Calculated properties

CuLa<sub>2</sub>CsSe<sub>4</sub> (#63), antimony incorporated on the selenium sublattice (next to 1 Cu), 1/16 substitution | DFT-r2SCAN | M<sub>tot</sub> per cell: 1 μB | largest on-site spin moment: 0.226 μB
GaPt<sub>3</sub>La<sub>2</sub>Si<sub>4</sub> (#21) | DFT-r2SCAN | average DOS within approximately ±0.4 eV of the Fermi level: 0.312 states/eV per atom
SnNiRhLaSb (#67), indium incorporated on the antimony sublattice, 1/6 substitution | MACE-MPA-0 (machine-learned potential) | substitution energy E<sub>sub</sub>: 1.0 eV
Al<sub>4</sub>Ni<sub>2</sub>RhIr, (11-20)-cut slab, slab thickness ca. 8 Å, Miller indices {110} in the underlying cubic lattice, Ga substitution at the outermost Al positions | DFT-r2SCAN | average DOS within approximately ±0.2 eV of the Fermi level: 0.402 states/eV per atom
Nb<sub>2</sub>Ba<sub>3</sub>LiO<sub>9</sub> (#164), neutral oxygen vacancy (next to 2 Nb), 45 atoms/cell | DFT-r2SCAN | average outward breathing displacement of the defect's nearest neighbours: 0.192 Å | max. displacement of host atoms: 0.504 Å
AgPt<sub>8</sub> (#162), (0001) slab, t<sub>film</sub> = 13.6 Å | DFT-PBEsol | WF: 5.8 eV
Pd3Ni7 (P-6m2) | PET-OMat-S (machine-learned potential) | B<sub>0</sub>: 186 GPa
AuBaGe (#187), (11-20) slab, t<sub>film</sub> = 11.1 Å | DFT-r2SCAN | average nearest-neighbor distance: 2.829 Å | distance between the top and bottom atomic planes of the slab: 9.183 Å | minimum interatomic distance: 2.494 Å
strontium orthogermanate (Sr<sub>2</sub>GeO<sub>4</sub>) (#14), rubidium incorporated on the strontium sublattice (8-fold site), 1/8 substitution | DD-RSH-CAM (remark: doubtful) | calculated maximum gap around the Fermi energy: 4.820 eV
CaLa, (110) film, about 10 Å thick ({100} on the underlying cubic axes), with Sr for the outermost Ca | optB88-vdW | WF: 1.6 eV
Rb4KF5 (I4/m), (100) surface, 8.8 Å film | SCAN+rVV10 | ionization potential (IP): 5.8 eV
SnZn<sub>4</sub>Au<sub>3</sub>Ca<sub>2</sub> (#21), palladium incorporated on the gold sublattice (8-fold site), 1/9 substitution | DFT-HSE06 | average DOS within approximately ±0.4 eV of the Fermi level: 0.349 states/eV per atom
ramsdellite-type titanium(IV) oxide | DFT-PBEsol | a-axis lattice constant: 9.388 Å | unit cell dimension b: 2.945 Å | c-axis length: 4.898 Å [experimental value: a = 9.459, b = 2.958, c = 4.902 Å (diffraction, on the paper's own axes)]
NaCl-type lanthanum monoantimonide | DFT-r2SCAN | a-axis lattice constant: 6.563 Å [experimental value: a = 6.49 Å (diffraction)]
AlPtFeHf (#216), gallium incorporated on the aluminum sublattice, 1/8 substitution | vdW-DF2 (remark: doubtful: it includes the strain energy of another functional's geometry) | substitution energy E<sub>sub</sub>: 1.0 eV
WTa<sub>5</sub>C<sub>6</sub> (#12), neutral carbon vacancy (next to 6 Ta), 36-atom cell, chemical potentials of the pure elements | DFT-HSE06 (remark: doubtful: it includes the strain energy of another functional's geometry) | E<sub>form</sub>: 0.4 eV